When As2S3 [Pnma] (on the lattice of As2Se3) is calculated with r2SCANh, the computed smallest direct gap is 1.654 eV. Measurements on unstrained As2S3 (phase not stated) find a smallest direct gap of 2.9 eV (single crystal, optical absorption and reflectivity).

We ran HSE12s on Sr2Ca4SeTe5 [C2/m] (+2% uniaxial strain along [010]) and found that its computed smallest direct gap is 2.903 eV.

When SrTaH7 [P2_1/m] (under an applied pressure of 6 GPa) is calculated with LMBJ (remark: doubtful), the mean electron mass is 2.12 m_e.

We ran MACE-MPA-0 (machine-learned potential) on MoZrN2 [P-6m2] (remark: doubtful: it relaxed to a cell whose proportions differ from the given one's by over 8%) and found that its shear modulus (Hill average) is 88.76 GPa, its Young's modulus (Hill average) is 235.0 GPa, its elastic constant C11 is 383.1 GPa, its elastic constant C12 is 214.6 GPa, its elastic constant C13 is 170.6 GPa and its elastic constant C33 is 228.3 GPa.

When NaAg2AlCl6 [R3] (+1.6% equibiaxial strain in (10-10)) is calculated with r²SCAN, the mean electron mass is 0.37 m_e.

We ran r²SCAN on V5Te8 [C2/m] and found that its density of states within about 0.4 eV of the Fermi level is 0.397 states/eV per atom, its spin polarisation near the Fermi level is 73.92 % and its largest spin moment on one atom is 1.984 μB.

When O [P42/mnm] is calculated with r2SCAN+D3(BJ) (remark: doubtful), the lattice constant a is 4.441 Å and the mean distance to the nearest neighbour is 1.222 Å.

We ran PBEsol on perovskite KUO3 and found that its volume is 16 Å³/atom.

When MgHg2S3 [Cm] is calculated with PET-OMat-S (machine-learned potential), the bulk modulus is 51 GPa.

We ran r²SCAN on Ba2Cd4Si3GeO14 [Pm] and found that its density is 4.742 g/cm³, its mean distance to the nearest neighbour is 1.829 Å, its lattice constant a is 8.004 Å, its lattice constant b is 6.930 Å, its lattice constant c is 8.033 Å and its β of the conventional cell is 119.7 °.

When MgNdNi2P2 [P-3m1] is calculated with r²SCAN (remark: doubtful: it relaxed to a cell whose proportions differ from the given one's by over 8%), the elastic constant C13 is 65.26 GPa, the elastic constant C33 is 92.91 GPa, the elastic constant C44 is 48.61 GPa, the largest spin moment on one atom is 3.078 μB, the Poisson's ratio (Hill average) is 0.284 and the longitudinal speed of sound in a polycrystal is 5.305 km/s.

We ran rVV10 on Ti2NbMoSe8 [Cm] and found that its density of states within about 0.4 eV of the Fermi level is 0.605 states/eV per atom, its spin polarisation near the Fermi level is 9.95 % and its largest spin moment on one atom is 0.419 μB.

We ran PBEsol on UAuSb2 [P4/nmm] (+2% equibiaxial strain in (001)) and found that its net moment is 0.0 μB/atom. Experimentally, unstrained UAuSb2 (P4/nmm) has a saturation moment per atom of 0.2 μB (1.9 K, spontaneous magnetization).

We ran EAM (force field) on W3Ni4 [I4/mmm] (remark: doubtful: it relaxed to a cell whose proportions differ from the given one's by over 8%; without LO-TO splitting) and found that its top optical phonon is 244 cm-1.

When PTlF6 [R-3] is calculated with r²SCAN, the energy of formation is -2.7 eV/atom.

When Mn2CoPb3 [Cmmm] is calculated with PET-OMat-S (machine-learned potential), the energy of formation is 0.3 eV/atom.